We ran revPBE on the (10-10) surface of ordered PbS0.75Se0.25 in R-3m (4.9 Å thick film) and found that its valence band maximum below the vacuum level is 4.62 eV.
We ran WC on the (11-20) surface of ordered K0.8Na0.2Cl in R-3m (8.8 Å thick film) and found that its valence band maximum below the vacuum level is 5.58 eV.
When the (110) surface of CsKSe in F-43m (11.3 Å thick film) is calculated with WC, the valence band maximum below the vacuum level is 3.15 eV.
We ran PBEsol on the (010) surface of monoclinic ClKO3 (14.0 Å thick film) and found that its valence band maximum below the vacuum level is 6.68 eV.
We ran PBE+D3(BJ) on an isolated sheet of HfS8Sn2Zr in Pm (layer count 2) and found that its valence band maximum below the vacuum level is 6.58 eV.
When the (010) surface of α-calcium dihydride (3.6 Å thick film) is calculated with HSE06@PBE, the valence band maximum below the vacuum level is 6.17 eV.
We ran PBE on the (11-20) surface of indium gallium zinc oxide in R3m (5.0 Å thick film) and found that its valence band maximum below the vacuum level is 5.86 eV.
We ran PBE on the (010) surface of Al2As5GaIn2 in Cm (8.4 Å thick film) and found that its valence band maximum below the vacuum level is 5.11 eV.
Measurements on AlN (P63mc) find an ionisation energy of 9.5 eV (air-exposed epitaxial film, unchanged after sputter and anneal, synchrotron ARUPS). When the (110) surface of aluminium nitride in F-43m (9.3 Å thick film) is calculated with RPBE, the valence band maximum below the vacuum level is 5.57 eV.
We ran r2SCAN on the (11-20) surface of CdZnTe2 in P3m1 (8.8 Å film) and found that its valence band maximum below the vacuum level is 5.64 eV.
We ran PBEsol on the (11-20) surface of SnGe2 in P3m1 (4.3 Å film, hydrogen-capped) and found that its valence band maximum below the vacuum level is 4.91 eV.
We ran PBEsol on the (11-20) surface of AlCu2GaO4 in P-3m1 (4.4 Å thick film) and found that its valence band maximum below the vacuum level is 4.71 eV.
When the (010) surface of AgTlTe in Pnma (9.9 Å film) is calculated with PBEsol, the valence band maximum below the vacuum level is 4.78 eV.
When the (0001) surface of Sc2O3 in P-3m1 (16.7 Å film) is calculated with r2SCAN, the valence band maximum below the vacuum level is 7.22 eV.
We ran PBEsol on an isolated sheet of S5SeTiZr (remark: doubtful) and found that its valence band maximum below the vacuum level is 5.69 eV.
We ran PBEsol on the (10-10) surface of GaInS3 in R32 (5.5 Å thick film) and found that its valence band maximum below the vacuum level is 6.37 eV.
We ran PBE on the (100) surface of LiBeAs in P4/nmm (5.6 Å film) and found that its valence band maximum below the vacuum level is 4.24 eV.
We ran PBE on the (11-20) surface of Ge2Se2SnTe in P3m1 (4.1 Å thick film) and found that its valence band maximum below the vacuum level is 4.90 eV.
We ran PBE on the (11-20) surface of LaAuO2 in R-3m (5.8 Å film) and found that its valence band maximum below the vacuum level is 3.89 eV.
When the (100) surface of ordered Zr0.5Ti0.5O2 in Pmma (3.9 Å thick film) is calculated with RPBE, the valence band maximum below the vacuum level is 6.93 eV.
We ran HSEsol on the (110) surface of chalcopyrite AgInSe2 in I-42d (6.6 Å film) and found that its valence band maximum below the vacuum level is 6.30 eV.
When an isolated sheet of S5SeSn3 in R3 (layer count 3) is calculated with HSE06@PBE (remark: doubtful), the valence band maximum below the vacuum level is 7.17 eV.
When the (11-20) surface of GaIn2Sb3 in P3m1 (9.0 Å thick film) is calculated with AM05, the valence band maximum below the vacuum level is 4.44 eV.
We ran PBE+D3(BJ) on an isolated sheet of ordered SiAs0.5P0.5 in Cm (layer count 2) (remark: doubtful) and found that its valence band maximum below the vacuum level is 5.21 eV.
We ran PBE0@PBE on the (110) surface of hafnon (hafnium(IV) silicate) (4.6 Å thick film) and found that its valence band maximum below the vacuum level is 9.51 eV.
When the (11-20) surface of aluminium monoxycarbide in P-6m2 (5.2 Å thick film) is calculated with r²SCAN+rVV10, the valence band maximum below the vacuum level is 5.00 eV.
We ran LDA on a sheet of BN in Fmm2 (3 layers) and found that its valence band maximum below the vacuum level is 5.98 eV.
We ran PBE0@PBE on a (0001) film of SiO2 (about 9 Å thick) and found that its valence band maximum below the vacuum level is 10.18 eV.
In experiments on MgO (Fm-3m), the ionisation energy is 9.1 eV (UPS). When the (110) surface of B3 magnesium monoxide (6.5 Å thick film) is calculated with AM05, the valence band maximum below the vacuum level is 5.27 eV.
We ran r²SCAN+rVV10 on an isolated sheet of chromium(III) oxide chloride in Pmmn (1-layer-thick film) and found that its valence band maximum below the vacuum level is 6.44 eV.
When GeSe (orthorhombic layered, Pnma) is measured, the ionisation energy is 5.48 eV (XPS). We ran LDA on a sheet of alpha-GeSe in Pnma (2 layers) and found that its valence band maximum below the vacuum level is 4.43 eV.
When the (110) surface of rock salt strontium monosulfide (8.5 Å thick film) is calculated with r2SCAN, the valence band maximum below the vacuum level is 4.35 eV.